Formula	Space group	Case	experiment	Functional	Remark	Result
hexagonal ordered Ta<sub>0.5</sub>Nb<sub>0.5</sub>N	P-6, No. 174	-	-	PET-OMat-S (machine-learned potential)	-	lowest zone-center optical phonon frequency (negative if imaginary) 151.3 cm^-1
In2GaAlO6	R3, No. 146	-	-	PBE0@PBE	-	calculated lowest direct bandgap 4.256 eV
monoclinic CuC<sub>5</sub>N<sub>3</sub>H<sub>4</sub>S	P2<sub>1</sub>, No. 4	at 4 gigapascals	-	PBE+D3(BJ)	doubtful	orientationally averaged effective hole mass (harmonic average) 1.422 m₀
monoclinic GaSb<sub>3</sub>Te<sub>6</sub>	Cm, No. 8	-	-	PBE+D3(BJ)	-	average nearest-neighbor distance at the 6-coordinate Ga site 2.998 Å
cubic strontium titanium trioxide	-	[001] axis strained uniaxially by +1%	unstrained SrTiO3 (cubic perovskite, Pm-3m): smallest direct gap 3.77 eV (single crystal, 300 K, spectroscopic ellipsometry)	GW (G0W0 from PBE)	-	calculated lowest direct bandgap 3.527 eV
rhombohedral TaTiCSi	R3m, No. 160	-	-	DFT-r2SCAN	-	E<sub>form</sub> -0.61 eV atom⁻¹
rhombohedral magnesium nitride chloride (Mg<sub>2</sub>NCl)	R-3m, No. 166	+1.5% shear deformation between [11-20] and [1-100]	-	DFT-PBEsol	-	average nearest-neighbor distance 2.281 Å; minimum first-shell distance around Mg 2.134 Å; longest Mg bond length in the first coordination shell 2.158 Å
orthorhombic GeSb<sub>2</sub>SeTe<sub>3</sub>	Imm2, No. 44	-	-	DFT-r2SCAN	-	V/N 31.8 Å^3/atom